DFT results

KNO3 (space group R3m), at 16 GPa; PBEsol+D3(BJ); theoretical Eg^dir 2.873 eV
CoCuAl3 (space group #156); PBE; volume 14.2 Å^3/atom
AlBP2 (space group #156), +3% uniaxial strain along [1-100]; PBEsol on HSE06 bands + spin-orbit coupling; one-third of the trace of the electron mobility tensor at 300 K 584.2 cm²/(V s); electron mobility parallel to the applied stress at 300 K 659.6 cm²/(V s); average electron mobility perpendicular to the stress at 300 K 546.5 cm²/(V s); isotropically averaged hole mobility (T = 300 K) 363.5 cm²/(V s); μp (∥ stress, 300 K) 183.3 cm²/(V s); μp (⊥ stress, avg., 300 K) 453.6 cm²/(V s)
bromargyrite (AgBr); PBEsol; VRH Poisson's ratio 0.406; polycrystalline longitudinal sound velocity 3.124 km s⁻¹; polycrystalline transverse sound velocity 1.245 km s⁻¹; elastic-constant Debye temperature TD 148.1 K; vs expt.: Poisson's ratio = 0.399, longitudinal speed of sound = 3.06 km/s (low temperature, LA phonon velocity near zone centre), Debye temperature = 140 K (calorimetric, fit at T near theta/2)
ordered Ga0.5Al0.5P (space group #115), -1% biaxial strain in the (001) plane; PBEsol on HSE06 bands + spin-orbit coupling; isotropically averaged hole mobility (T = 300 K) 199.2 cm²/(V s); ⟨μh⟩ in the strained plane (300 K) 205.4 cm²/(V s); hole mobility μ⊥ at 300 K (perpendicular to the strain plane) 186.9 cm²/(V s)
In2AlN3 (space group #164), +1.2% uniaxial strain along [0001]; PBEsol on HSE06 bands + spin-orbit coupling; one-third of the trace of the electron mobility tensor at 300 K 1338 cm²/(V s); electron mobility parallel to the applied stress at 300 K 1449 cm²/(V s); average electron mobility perpendicular to the stress at 300 K 1283 cm²/(V s); isotropically averaged hole mobility (T = 300 K) 41.39 cm²/(V s); μp (∥ stress, 300 K) 55.38 cm²/(V s); μp (⊥ stress, avg., 300 K) 34.39 cm²/(V s)
V (space group Im-3m), +1.5% biaxial strain in the (110) plane; MEAM (force field); strain energy Es 3.920 meV/atom; average of the two in-plane principal stresses (tension taken as positive) 2.965 GPa
breithauptite (NiSb), at 20 GPa; PET-OMat-S (machine-learned potential); volume 15.4 Å^3/atom; vs expt.: NiSb (P63/mmc) at ambient pressure: volume = 17.28 Å³/atom (diffraction)
BaMg2SbAs (space group #12); PET-OMAD-S (machine-learned potential); polycrystalline transverse sound velocity 2.503 km s⁻¹; elastic-constant Debye temperature TD 268.7 K
rock-salt YN (space group #225); PBEsol; theoretical density 5.973 g/cm3; average nearest-neighbor distance 2.427 Å; a-axis length 4.855 Å; average distance from the Y site to its 6 nearest neighbors 2.427 Å; vs expt.: density = 5.9 g/cm³, a = 4.877 Å (NaCl type, 296 K)
NiCu3 (space group Pmmm); RPBE; average DOS within approximately ±0.2 eV of the Fermi level 0.552 states/eV per atom; mean carrier speed at the Fermi energy 4.463 10⁵ m/s
ordered Sc0.25Al0.5Ga0.25N (space group #166); PET-OMAD-S+D3(BJ) (machine-learned potential); bulk modulus 237 GPa
ordered Ge0.5Si0.5C (space group #160), -3.6% biaxial strain in the (11-20) plane, other dimensions held; SevenNet-l3i5 (machine-learned potential); strain energy Es 44.82 meV/atom; average of the two in-plane principal stresses (tension taken as positive) -18.31 GPa
stishovite (SiO2) (space group #136); HSE06@PBE; theoretical Eg 7.51 eV; vs expt.: optical gap = 8.75 eV (single crystal, 290 K, optical absorption threshold)
In2AlP2Sb (space group I-4m2); PBEsol; ΔEf -0.21 eV per atom
ordered AlP0.5Sb0.5 (space group #156), at 0.5 GPa; PBEsol; a-axis length 4.084 Å; cell length c 6.757 Å; theoretical density 3.516 g/cm3; average nearest-neighbor distance 2.446 Å; shortest Al–neighbor distance in the first coordination shell 2.374 Å; largest Al–ligand distance in the first coordination shell 2.657 Å